## triclinic AlO₃H₃ (P1, triclinic)
r2SCAN+rVV10 results
cell volume per atom: 7.1 Å³/atom
experiment: AlO3H3 (P21/c): volume 7.54 Å³/atom (diffraction)

## rhombohedral ordered SeI₀.₅BrCl₀.₅ (R3, rhombohedral)
r2SCAN+D4 results
cell volume per atom: 33.9 Å³/atom

## orthorhombic Ca(OH)₂·H₂O (Cmc2₁, orthorhombic)
r2SCAN+D3 results
cell volume per atom: 9.1 Å³/atom

## orthorhombic MnCa₃S₄ (Cmmm, orthorhombic)
DFT-r2SCAN results
cell volume per atom: 21.7 Å³/atom

## triclinic MoTiMn₂O₆ (P1, triclinic)
r2SCAN+U results
cell volume per atom: 11.3 Å³/atom

## monoclinic MnO₂ (C2/m, monoclinic)
DFT-PBE results
cell volume per atom: 9.5 Å³/atom
experiment: MnO2 (P42/mnm): volume 9.25 Å³/atom (diffraction)

## cubic KRbO (P-43m, cubic)
DFT-r2SCAN results
cell volume per atom: 23.6 Å³/atom

## monoclinic ThBa₂NaAs₃ (Cc, monoclinic)
r2SCAN+rVV10 results
cell volume per atom: 29.9 Å³/atom

## Cs2CuTaS4 (C2)
r2SCAN+rVV10 results
cell volume per atom: 30.0 Å³/atom

## sulvanite NbCu₃S₄ (P-43m, cubic)
r2SCANh results
cell volume per atom: 20.8 Å³/atom
experiment: volume 20.80 Å³/atom (294 K, diffraction)

## CrSbO4 (I41md)
r2SCAN+U results
cell volume per atom: 10.8 Å³/atom

## triclinic MgSO₃·5H₂O (P1, triclinic)
DFT-r2SCAN results
cell volume per atom: 8.5 Å³/atom